DFT results

Substitutional Zn on the Al site (ZnAl) in trigonal Al₂Cu (space group P3̄m1) (site fraction 1/18) was studied in DFT-PBE, where its DOS within ~0.4 eV of E_F equals 0.274 states/eV per atom.

Within DFT-PBEsol, a (100)-oriented orthorhombic WTaSi₄ surface (space group Cmmm) (4.6-Å-thick slab) (remark: doubtful: it includes the strain energy of another functional's geometry) is found to have an E_surf of 2.37 J/m².

orthorhombic ordered Hf₀.₂₅Ti₀.₇₅O₂ (space group Immm) was studied in DFT-PBE (remark: doubtful: the cell and its end members may not have kept one structure), where its energy of mixing ΔE_mix (reference states: TiO₂ and HfO₂, both in space group P42/mnm) equals 15.23 meV atom⁻¹.

Within DFT-PBE, a (110)-oriented orthorhombic TiCrH surface (space group Amm2) (7.5-Å-thick slab) (remark: doubtful) is found to have a DOS within ~0.2 eV of E_F of 0.846 states/eV per atom.

In experiments on NiSi2 (Fm-3m), the volume is 13.17 Å³/atom (diffraction). Within RPBE, fluorite-type nickel disilicide is found to have a volume per atom of 13.7 Å^3/atom.

cubic ordered Hf₀.₅Zr₀.₅Ru (space group Fm3̄m) was studied in DFT-PBEsol (remark: doubtful: it includes the strain energy of another functional's geometry), where its energy of mixing ΔE_mix (reference states: ZrRu and HfRu, both in space group Pm3̄m) equals 0.299 meV atom⁻¹.

tetragonal scandium niobate (space group I4̄m2) was studied in DFT-PBEsol, where its direction-averaged optical dielectric constant equals 5.294, its n_∞ (orientational average) equals 2.301 and its birefringence (n_e − n_o) equals -0.136.

In the lab, the (110) surface of GaAs (F-43m) shows an ionisation energy of 5.47 eV ((110) face). Within DFT-PBE, a (110)-oriented zinc-blende gallium(III) arsenide surface (space group F4̄3m) (10.2-Å-thick slab) is found to have an ionization potential of 4.91 eV.